{"compound": "tetragonal ZnAg4Sc5", "space_group": "P4/mmm", "method": "r²SCAN", "theoretical band gap [eV]": 0.00}
{"compound": "monoclinic AlAuLa", "space_group": "C2/m", "method": "r²SCAN+rVV10", "theoretical band gap [eV]": 0.00}
{"compound": "orthorhombic NiHf3", "space_group": "Cmcm", "method": "HSE", "theoretical band gap [eV]": 0.00}
{"compound": "triclinic Au3CuNi2Pt6Ir4", "space_group": "P1", "method": "optB88-vdW", "theoretical band gap [eV]": 0.00}
{"compound": "orthorhombic Au5Cr3", "space_group": "Cmmm", "system": "(001) in-plane biaxial strain of +1.5%", "method": "GGA-PBEsol", "remark": "not the ground state", "theoretical band gap [eV]": 0.00}
{"compound": "monoclinic BiIn2Ni2Co2Sb", "space_group": "Pm", "method": "PBEsol+DMFT", "theoretical band gap [eV]": 0.00}
{"compound": "tetragonal Ti2FeSi2", "space_group": "P4/mbm", "method": "BEEF-vdW", "theoretical band gap [eV]": 0.00}
{"compound": "SrMoFeP2", "space_group": "I-4m2", "system": "spins up-up-down", "method": "HISS", "theoretical band gap [eV]": 0.00}
{"compound": "monoclinic NbTaO5", "space_group": "Pm", "system": "external pressure of 10 GPa", "method": "GW (G₀W₀@PBE)", "theoretical band gap [eV]": 3.88}
{"compound": "monoclinic ZrCdSi2O7", "space_group": "C2", "system": "uniaxial [100] strain of -4.5%", "method": "evGW@r²SCAN", "theoretical band gap [eV]": 6.88}
{"compound": "C16H12N2O8PtS4", "space_group": "P-1", "system": "at 6 GPa", "method": "rVV10", "theoretical band gap [eV]": 0.86}
{"compound": "TiNi5", "space_group": "Cmmm", "method": "optB86b-vdW", "theoretical band gap [eV]": 0.00}
{"compound": "rhombohedral TaLaCa2O6", "space_group": "R-3", "method": "HSE", "theoretical band gap [eV]": 5.35}
{"compound": "monoclinic HfIn2Br2I4", "space_group": "C2/m", "method": "HSE12s", "theoretical band gap [eV]": 2.73}
{"compound": "orthorhombic Ru7Ni2", "space_group": "Immm", "method": "optPBE-vdW", "theoretical band gap [eV]": 0.00}
{"compound": "Ru4LiGaGe2", "space_group": "P4/mmm", "method": "r²SCAN", "theoretical band gap [eV]": 0.00}
{"compound": "GeSn2Zn3O6", "space_group": "P4mm", "system": "at 1 GPa", "method": "LDA", "theoretical band gap [eV]": 1.48}
{"compound": "trigonal HfSrN2O8", "space_group": "P-3", "method": "GGA-PBEsol", "theoretical band gap [eV]": 3.79}
{"compound": "monoclinic AlPd2Ni3", "space_group": "C2/m", "system": "constrained to the Ni3Cu2Al lattice", "method": "r²SCAN", "theoretical band gap [eV]": 0.00}
{"compound": "Hf4VSSe9", "space_group": "P3m1", "system": "on the lattice of Hf4ZrSSe9", "method": "HSE06+D3(BJ)", "theoretical band gap [eV]": 0.00}
{"compound": "Mg4ZnSeTe4", "space_group": "Cm", "method": "HSE", "theoretical band gap [eV]": 2.87}
{"compound": "cubic PtS", "space_group": "Fm-3m", "method": "M06-SX", "theoretical band gap [eV]": 0.00, "measured": "PtS (tetragonal, B17, P42/mmc): optical gap = 0.8 eV (polycrystal)"}
{"compound": "cubic Pt7Hf4Ge6", "space_group": "Im-3m", "system": "external pressure of 2.5 GPa", "method": "HSE", "theoretical band gap [eV]": 0.00}
{"compound": "trigonal ZrIn2F6", "space_group": "P-31m", "system": "external pressure of 3 GPa", "method": "HSEsol", "theoretical band gap [eV]": 2.51}
{"compound": "monoclinic ordered Zn4Al0.5Ga0.5", "space_group": "C2/m", "system": "(001) in-plane biaxial strain of -1.5%", "method": "HSE", "remark": "doubtful: it relaxed to a cell whose proportions differ from the given one's by over 8%", "theoretical band gap [eV]": 0.00}
{"compound": "rhombohedral ordered Ba0.5Sr0.5SnF6", "space_group": "R-3m", "method": "HSE", "theoretical band gap [eV]": 7.35}
{"compound": "rhombohedral perovskite AlLaO3", "system": "(10-10) plane strained biaxially by +2%, remaining dimensions unchanged", "method": "CAM-B3LYP", "theoretical band gap [eV]": 8.74, "measured": "unstrained AlLaO3 (R-3c): band gap = 5.6 eV (single crystal, optical measurement)"}
{"compound": "orthorhombic Ti2HfN2", "space_group": "Immm", "method": "LDA", "theoretical band gap [eV]": 0.00}
{"compound": "monoclinic ordered Ba0.25Sr0.25Ca0.5ZnGe", "space_group": "C2/m", "method": "BEEF-vdW", "theoretical band gap [eV]": 0.00}
{"compound": "ZrZn2Sb", "space_group": "I-4m2", "method": "GGA-PBEsol", "theoretical band gap [eV]": 0.00}
{"compound": "ZrSnSe2Te2", "space_group": "P-3m1", "system": "-3% biaxial strain in the (0001) plane", "method": "r²SCAN+D3(BJ)", "theoretical band gap [eV]": 0.00}
{"compound": "InPbGaF6", "space_group": "P312", "method": "HSE", "theoretical band gap [eV]": 4.14}